r2SCAN meta-GGA predicts that SrMg2O3 (Immm) has a static dielectric constant of 14.
r2SCAN meta-GGA gives BaUO4 (Pbcm) a static dielectric constant of 15.
r2SCAN meta-GGA predicts that BiScO3 (R3c) has a static dielectric constant of 35.
r2SCAN meta-GGA gives Ca2V2O7 (P-1) a static dielectric constant of 14.
r2SCAN meta-GGA predicts that Ga2Si3O9 (P63/mcm) has a static dielectric constant of 12.
r2SCAN meta-GGA predicts that Er2Te4O11 (C2/c) has a static dielectric constant of 22.
HSE06 hybrid DFT predicts that Ti3W2O12 (Pbcn) has a static dielectric constant of 27.
r²SCAN, with HSE06's ε∞ gives orthorhombic YCrO3 a static dielectric constant of 16. When it is measured, the static permittivity is 21.7 (polycrystal, impedance spectroscopy).
r²SCAN+U gives CaWO4 (P2/c) a static dielectric constant of 13. When CaWO4 (I41/a) is measured, the static permittivity is 10.7 (powder, microwave permittivity measurement).
r2SCAN meta-GGA predicts that BaCa(O2)2 (P-1) has a static dielectric constant of 14.
HSE06 hybrid DFT predicts that Ba2ZnTeO6 (Fm-3m) has a static dielectric constant of 20.
r2SCAN meta-GGA predicts that alpha-La2W2O9 has a static dielectric constant of 24.
r²SCAN+U, with HSE06's ε∞ gives MgMnO3 (R-3) a static dielectric constant of 12.
r2SCAN meta-GGA predicts that Cd2SiO4 (Fddd) has a static dielectric constant of 11.
r2SCAN meta-GGA gives BaGeTeO6 (P-6c2) a static dielectric constant of 9.
r2SCAN meta-GGA gives ordered Hf0.25Zr0.75O2 (P-1) a static dielectric constant of 19.
HSE06 hybrid DFT predicts that Ba3ZnTiWO9 (P3m1) has a static dielectric constant of 40.
r2SCAN meta-GGA predicts that LaGeSbO6 (P312) has a static dielectric constant of 14.
r2SCAN meta-GGA gives Ba4TbO(BO3)3 (Cm) a static dielectric constant of 12.
r2SCAN meta-GGA gives ecandrewsite (ZnTiO3) a static dielectric constant of 24. When it is measured, the static permittivity is 19 (ilmenite, ceramic, microwave, 10 GHz).
r2SCAN meta-GGA gives monoclinic Li2SnO3 (C2/c) a static dielectric constant of 19.
r2SCAN meta-GGA predicts that Bi14MoO24 (P1) has a static dielectric constant of 26.
r2SCAN meta-GGA predicts that 3C-SiC (F-43m) has a static dielectric constant of 10. When it is measured, the static permittivity is 10 (3C).
HSE06 hybrid DFT predicts that PbNiIO6 (P312) has a static dielectric constant of 18.
r2SCAN meta-GGA predicts that Ca2Ge7O16 (P-4b2) has a static dielectric constant of 10.
r2SCAN meta-GGA predicts that CaGeO3 (C2/c) has a static dielectric constant of 11. As measured, CaGeO3 (phase not stated) has a static permittivity of 8.9 (ceramic, at 10 GHz).
r²SCAN, with HSE06's ε∞ predicts that IrSi7O16 (C2) has a static dielectric constant of 4.
r2SCAN meta-GGA predicts that Hf3SnO8 (P-1) has a static dielectric constant of 19. Experimentally, Hf3SnO8 (alloy, Pbcn) has a static permittivity of 13 (dielectric measurement).